{"formula": "SnSi3C4", "sg": "Cm", "xc": "PET-MAD-S 1.6 (machine-learned potential)", "bulk modulus B [GPa]": 199}
{"formula": "LuFeB₃C", "sg": "No. 55", "xc": "DFT-PBE", "highest spin moment of any atom [μB]": 0.000}
{"formula": "bismuth niobate (BiNbO₄)", "sg": "No. 115", "xc": "DFT-PBEsol", "remark": "doubtful: it includes the strain energy of another functional's geometry", "ΔE_f [eV atom⁻¹]": -1.9}
{"formula": "cubic zirconium nitride", "xc": "PET-OMAD-S (machine-learned potential)", "remark": "without LO-TO splitting", "highest-frequency Γ mode without LO–TO splitting [1/cm]": 504}
{"formula": "4H-zinc sulfide", "experiment": "band gap 3.85 eV (4H)", "xc": "PBE+SOC", "calculated minimum direct energy gap [eV]": 2.023}
{"formula": "CoFeNi intermetallic", "sg": "No. 156", "xc": "DFT-PBEsol", "electronic density of states near the Fermi level (within about 0.2 eV) [states/eV per atom]": 1.247, "mean Fermi velocity ⟨v_F⟩ [10⁵ m/s]": 2.427, "spin polarization near E_F [%]": -63.83, "highest spin moment of any atom [μB]": 2.388}
{"formula": "magnesium cadmium telluride (MgCdTe₂)", "sg": "No. 156", "case": "-0.75% equibiaxial strain in (0001)", "xc": "DFT-PBEsol", "unit-cell parameter a [Å]": 4.541, "unit cell dimension c [Å]": 7.510, "crystal density [g/cm3]": 4.852, "mean nearest-neighbor separation [Å]": 2.788, "shortest bond length from Mg to its first coordination sphere [Å]": 2.777, "distance from magnesium to the furthest atom in its first coordination sphere [Å]": 2.795}
{"formula": "lanthanum yttrium oxide (LaYO₃)", "sg": "No. 156", "case": "at a pressure of 10 GPa", "xc": "DFT (LDA)", "mean atomic volume [Å³ per atom]": 13}
{"formula": "3C-silicon carbide", "case": "+2% equibiaxial strain in (111)", "experiment": "unstrained SiC (cubic, F-43m): a = 4.348 Å; unstrained SiC (β, face-centered cubic, F-43m): density 3.22 g/cm³ (X-ray density)", "xc": "DFT-PBEsol", "unit-cell parameter a [Å]": 4.412, "crystal density [g/cm3]": 3.103, "mean nearest-neighbor separation [Å]": 1.891, "shortest bond length from C to its first coordination sphere [Å]": 1.891, "distance from carbon to the furthest atom in its first coordination sphere [Å]": 1.917, "strain perpendicular to the (111) plane [%]": -0.410}
{"formula": "tantalum pentoxide (Ta₂O₅)", "sg": "No. 65", "case": "-1.5% equibiaxial strain in (010)", "xc": "DFT (LDA)", "distance from tantalum to the furthest atom in its first coordination sphere [Å]": 2.203, "strain perpendicular to the (010) plane [%]": 0.962}
{"formula": "thallium manganese cobalt bromide (Tl₂MnCoBr₆)", "sg": "No. 164", "case": "+1.5% equibiaxial strain in (0001)", "xc": "DFT-PBEsol", "net magnetic moment μ [μB/atom]": 0.8}
{"formula": "SnSi₃Ge₄", "sg": "No. 215", "xc": "DFT-PBEsol", "remark": "without LO-TO splitting", "highest-frequency Γ mode without LO–TO splitting [1/cm]": 385}
{"formula": "indium aluminum antimonide (In₃Al₅Sb₈)", "sg": "No. 156", "xc": "DFT (LDA)", "calculated energy band gap [eV]": 0.3}
{"formula": "Ba2CoNiSe4", "sg": "P4mm", "xc": "SevenNet-l3i5 (machine-learned potential)", "lowest q = 0 optical phonon frequency ν_opt (minus sign if imaginary) [1/cm]": 28.97}
{"formula": "molybdenum iridium silicide (MoIrSi)", "sg": "No. 216", "case": "using the MoCoSi cell parameters", "xc": "DFT (LDA)", "electronic density of states near the Fermi level (within about 0.2 eV) [states/eV per atom]": 0.594, "mean Fermi velocity ⟨v_F⟩ [10⁵ m/s]": 4.733}
{"formula": "orthorhombic MgSiN2", "sg": "Pna21", "case": "-1% uniaxial strain along [100]", "experiment": "unstrained MgSiN2 (Pna21): band gap 5.6 eV (X-ray emission and absorption)", "xc": "DFT-PBE", "calculated energy band gap [eV]": 4.0}
{"formula": "tungsten molybdenum oxide (W₂MoO₉)", "sg": "No. 123", "case": "at a pressure of 10 GPa", "xc": "PET-OMAD-S (machine-learned potential)", "mean atomic volume [Å³ per atom]": 13}
{"formula": "MgZnPF", "sg": "No. 187", "xc": "PBE+D3", "bulk modulus B [GPa]": 77}
{"formula": "ScGa2AlO6", "sg": "Cm", "case": "+1.5% biaxial strain in the (001) plane", "xc": "DFT (LDA)", "average electron effective mass [mₑ]": 0.36}
{"formula": "LiVC₂O₆", "sg": "No. 148", "xc": "PBE+U", "ΔE_f [eV atom⁻¹]": -2.1}
{"formula": "Sc3GaN4", "sg": "P21/m", "xc": "DFT-PBEsol", "average electron effective mass [mₑ]": 0.31}
{"formula": "cubic aluminum phosphide", "experiment": "static permittivity 9.8 (compilation)", "xc": "r²SCAN+D3(BJ)", "low-frequency dielectric constant": 9}
{"formula": "SrSnSe2", "sg": "R-3m", "xc": "DFT-PBE", "mean atomic volume [Å³ per atom]": 30}
{"formula": "titanium rhenium sulfide (TiReS₄)", "sg": "No. 187", "case": "using the WReS₄ cell parameters", "xc": "r²SCAN+D3(BJ)", "net magnetic moment μ [μB/atom]": 0.1}
{"formula": "hafnium zirconium selenide (HfZrSe₄)", "case": "sheet, biaxially strained in plane by +2%", "xc": "DFT-PBEsol", "mean nearest-neighbor separation [Å]": 2.672, "thickness between the outermost atoms [Å]": 3.086, "shortest bond length from Se to its first coordination sphere [Å]": 2.666, "distance from selenium to the furthest atom in its first coordination sphere [Å]": 2.693}
{"formula": "MnFePt2Ni4", "sg": "C2/m", "xc": "MACE-MPA-0 (machine-learned potential)", "ΔE_f [eV atom⁻¹]": -0.2}
{"formula": "hafnium tin sulfide (Hf₂SnS₆)", "sg": "No. 164", "xc": "DFT-PBE", "calculated minimum direct energy gap [eV]": 1.708}
{"formula": "zinc silicon nitride (ZnSiN₂)", "sg": "No. 14", "case": "-1% equibiaxial strain in (001)", "xc": "DFT-PBE", "mean atomic volume [Å³ per atom]": 11}
{"formula": "C₅Si₇", "sg": "No. 156", "case": "at a pressure of 1.5 GPa", "xc": "PBE+D3(BJ)", "electronic density of states near the Fermi level (within about 0.4 eV) [states/eV per atom]": 0.180}
{"formula": "AgSb₂Au", "sg": "No. 65", "case": "at a pressure of 3 GPa", "xc": "DFT (LDA)", "electronic density of states near the Fermi level (within about 0.2 eV) [states/eV per atom]": 0.382, "mean Fermi velocity ⟨v_F⟩ [10⁵ m/s]": 12.29}
{"formula": "low-cristobalite aluminum phosphate", "sg": "No. 20", "xc": "MACE-MPA-0 (machine-learned potential)", "ΔE relative to I-4 [meV/atom]": 1.40}
{"formula": "Pb₂ZrGeO₆", "sg": "No. 38", "xc": "optB86b-vdW", "average electron effective mass [mₑ]": 0.61}